When SrZnAsF [#129] is calculated with DFT-r2SCAN, the phononic thermal conductivity κph parallel to the crystallographic a axis at 300 K from the BTE at the r2SCAN level is 4.86 W/(m·K), the r2SCAN lattice thermal conductivity κL in the b direction at 300 K from the phonon Boltzmann equation is 4.86 W/(m·K), the lattice contribution to the c-axis thermal conductivity at 300 K from Boltzmann transport theory at the r2SCAN level is 2.96 W/(m·K), the phonon mean free path at 50% cumulative lattice thermal conductivity at 300 K (BTE, r2SCAN) is 22.8 nm, the Tr(κL)/3 of the isotopically pure material at 300 K (BTE, r2SCAN functional) is 4.25 W/(m·K) and the Γ_4ph/Γ_total of heat-carrying phonons at 300 K (r2SCAN, BTE) is 8.0 %.
We ran DFT-r2SCAN on double perovskite Ca2AlTaO6 and found that its phononic thermal conductivity κph parallel to the crystallographic a axis at 300 K from the BTE at the r2SCAN level is 6.55 W/(m·K), its r2SCAN lattice thermal conductivity κL in the b direction at 300 K from the phonon Boltzmann equation is 6.18 W/(m·K), its lattice contribution to the c-axis thermal conductivity at 300 K from Boltzmann transport theory at the r2SCAN level is 6.43 W/(m·K), its phonon mean free path at 50% cumulative lattice thermal conductivity at 300 K (BTE, r2SCAN) is 37.0 nm, its Tr(κL)/3 of the isotopically pure material at 300 K (BTE, r2SCAN functional) is 6.49 W/(m·K) and its Γ_4ph/Γ_total of heat-carrying phonons at 300 K (r2SCAN, BTE) is 6.1 %.
When ZnMoN2 [#194] is calculated with DFT-r2SCAN, the phononic thermal conductivity κph parallel to the crystallographic a axis at 300 K from the BTE at the r2SCAN level is 18.31 W/(m·K), the r2SCAN lattice thermal conductivity κL in the b direction at 300 K from the phonon Boltzmann equation is 18.31 W/(m·K), the lattice contribution to the c-axis thermal conductivity at 300 K from Boltzmann transport theory at the r2SCAN level is 5.99 W/(m·K), the phonon mean free path at 50% cumulative lattice thermal conductivity at 300 K (BTE, r2SCAN) is 13.6 nm, the Tr(κL)/3 of the isotopically pure material at 300 K (BTE, r2SCAN functional) is 15.53 W/(m·K) and the Γ_4ph/Γ_total of heat-carrying phonons at 300 K (r2SCAN, BTE) is 16.4 %.
We ran DFT-r2SCAN on ZnGeTeO6 [#149] and found that its phononic thermal conductivity κph parallel to the crystallographic a axis at 300 K from the BTE at the r2SCAN level is 8.93 W/(m·K), its r2SCAN lattice thermal conductivity κL in the b direction at 300 K from the phonon Boltzmann equation is 8.93 W/(m·K), its lattice contribution to the c-axis thermal conductivity at 300 K from Boltzmann transport theory at the r2SCAN level is 5.52 W/(m·K), its phonon mean free path at 50% cumulative lattice thermal conductivity at 300 K (BTE, r2SCAN) is 27.5 nm, its Tr(κL)/3 of the isotopically pure material at 300 K (BTE, r2SCAN functional) is 7.93 W/(m·K) and its Γ_4ph/Γ_total of heat-carrying phonons at 300 K (r2SCAN, BTE) is 12.8 %.
When wurtzite zinc selenide [#186] is calculated with DFT-r2SCAN, the phononic thermal conductivity κph parallel to the crystallographic a axis at 300 K from the BTE at the r2SCAN level is 16.62 W/(m·K), the r2SCAN lattice thermal conductivity κL in the b direction at 300 K from the phonon Boltzmann equation is 16.62 W/(m·K), the lattice contribution to the c-axis thermal conductivity at 300 K from Boltzmann transport theory at the r2SCAN level is 17.57 W/(m·K), the phonon mean free path at 50% cumulative lattice thermal conductivity at 300 K (BTE, r2SCAN) is 104.9 nm, the Tr(κL)/3 of the isotopically pure material at 300 K (BTE, r2SCAN functional) is 17.93 W/(m·K) and the Γ_4ph/Γ_total of heat-carrying phonons at 300 K (r2SCAN, BTE) is 16.5 %. As measured, ZnSe (F-43m) has a thermal conductivity of 0.19 W/(cm K) (298 K) and a thermal conductivity of 19 W/(m K) (300 K).
We ran DFT-r2SCAN on Cd4OS3 [#31] and found that its phononic thermal conductivity κph parallel to the crystallographic a axis at 300 K from the BTE at the r2SCAN level is 5.25 W/(m·K), its r2SCAN lattice thermal conductivity κL in the b direction at 300 K from the phonon Boltzmann equation is 4.81 W/(m·K), its lattice contribution to the c-axis thermal conductivity at 300 K from Boltzmann transport theory at the r2SCAN level is 5.90 W/(m·K), its phonon mean free path at 50% cumulative lattice thermal conductivity at 300 K (BTE, r2SCAN) is 75.1 nm, its Tr(κL)/3 of the isotopically pure material at 300 K (BTE, r2SCAN functional) is 5.45 W/(m·K) and its Γ_4ph/Γ_total of heat-carrying phonons at 300 K (r2SCAN, BTE) is 20.6 %.
When TaI4 [C2/m] is calculated with r2SCAN+rVV10, the phononic thermal conductivity κph parallel to the crystallographic a axis at 300 K from the BTE at the r2SCAN level is 0.63 W/(m·K), the r2SCAN lattice thermal conductivity κL in the b direction at 300 K from the phonon Boltzmann equation is 3.39 W/(m·K), the lattice contribution to the c-axis thermal conductivity at 300 K from Boltzmann transport theory at the r2SCAN level is 0.54 W/(m·K), the phonon mean free path at 50% cumulative lattice thermal conductivity at 300 K (BTE, r2SCAN) is 17.3 nm, the Tr(κL)/3 of the isotopically pure material at 300 K (BTE, r2SCAN functional) is 1.52 W/(m·K) and the Γ_4ph/Γ_total of heat-carrying phonons at 300 K (r2SCAN, BTE) is 11.3 %.
When In3AsP2 [#9] is calculated with r2SCAN+rVV10, the phononic thermal conductivity κph parallel to the crystallographic a axis at 300 K from the BTE at the r2SCAN level is 32.84 W/(m·K), the r2SCAN lattice thermal conductivity κL in the b direction at 300 K from the phonon Boltzmann equation is 29.74 W/(m·K), the lattice contribution to the c-axis thermal conductivity at 300 K from Boltzmann transport theory at the r2SCAN level is 32.60 W/(m·K), the phonon mean free path at 50% cumulative lattice thermal conductivity at 300 K (BTE, r2SCAN) is 733.0 nm, the Tr(κL)/3 of the isotopically pure material at 300 K (BTE, r2SCAN functional) is 31.52 W/(m·K) and the Γ_4ph/Γ_total of heat-carrying phonons at 300 K (r2SCAN, BTE) is 27.0 %.
When Zn2SnSiN4 [Pmn21] is calculated with DFT-r2SCAN, the phononic thermal conductivity κph parallel to the crystallographic a axis at 300 K from the BTE at the r2SCAN level is 40.21 W/(m·K), the r2SCAN lattice thermal conductivity κL in the b direction at 300 K from the phonon Boltzmann equation is 32.32 W/(m·K), the lattice contribution to the c-axis thermal conductivity at 300 K from Boltzmann transport theory at the r2SCAN level is 41.22 W/(m·K), the phonon mean free path at 50% cumulative lattice thermal conductivity at 300 K (BTE, r2SCAN) is 381.9 nm, the Tr(κL)/3 of the isotopically pure material at 300 K (BTE, r2SCAN functional) is 41.03 W/(m·K) and the Γ_4ph/Γ_total of heat-carrying phonons at 300 K (r2SCAN, BTE) is 3.8 %.
When CuZn3InS5 [#1] is calculated with DFT-r2SCAN, the phononic thermal conductivity κph parallel to the crystallographic a axis at 300 K from the BTE at the r2SCAN level is 12.93 W/(m·K), the r2SCAN lattice thermal conductivity κL in the b direction at 300 K from the phonon Boltzmann equation is 11.72 W/(m·K), the lattice contribution to the c-axis thermal conductivity at 300 K from Boltzmann transport theory at the r2SCAN level is 11.21 W/(m·K), the phonon mean free path at 50% cumulative lattice thermal conductivity at 300 K (BTE, r2SCAN) is 274.6 nm, the Tr(κL)/3 of the isotopically pure material at 300 K (BTE, r2SCAN functional) is 12.08 W/(m·K) and the Γ_4ph/Γ_total of heat-carrying phonons at 300 K (r2SCAN, BTE) is 16.0 %.
When Li4Ca2MgSi2N6 [#12] is calculated with DFT-r2SCAN, the phononic thermal conductivity κph parallel to the crystallographic a axis at 300 K from the BTE at the r2SCAN level is 7.85 W/(m·K), the r2SCAN lattice thermal conductivity κL in the b direction at 300 K from the phonon Boltzmann equation is 6.33 W/(m·K), the lattice contribution to the c-axis thermal conductivity at 300 K from Boltzmann transport theory at the r2SCAN level is 7.68 W/(m·K), the phonon mean free path at 50% cumulative lattice thermal conductivity at 300 K (BTE, r2SCAN) is 22.3 nm, the Tr(κL)/3 of the isotopically pure material at 300 K (BTE, r2SCAN functional) is 7.51 W/(m·K) and the Γ_4ph/Γ_total of heat-carrying phonons at 300 K (r2SCAN, BTE) is 8.0 %.
When ordered Cd0.5Zn0.5S [#115] is calculated with DFT-r2SCAN, the phononic thermal conductivity κph parallel to the crystallographic a axis at 300 K from the BTE at the r2SCAN level is 14.39 W/(m·K), the r2SCAN lattice thermal conductivity κL in the b direction at 300 K from the phonon Boltzmann equation is 14.39 W/(m·K), the lattice contribution to the c-axis thermal conductivity at 300 K from Boltzmann transport theory at the r2SCAN level is 13.32 W/(m·K), the phonon mean free path at 50% cumulative lattice thermal conductivity at 300 K (BTE, r2SCAN) is 168.6 nm, the Tr(κL)/3 of the isotopically pure material at 300 K (BTE, r2SCAN functional) is 14.95 W/(m·K) and the four-phonon contribution to the total scattering rate of heat-carrying phonons at 300 K (r2SCAN) is 22.8 %.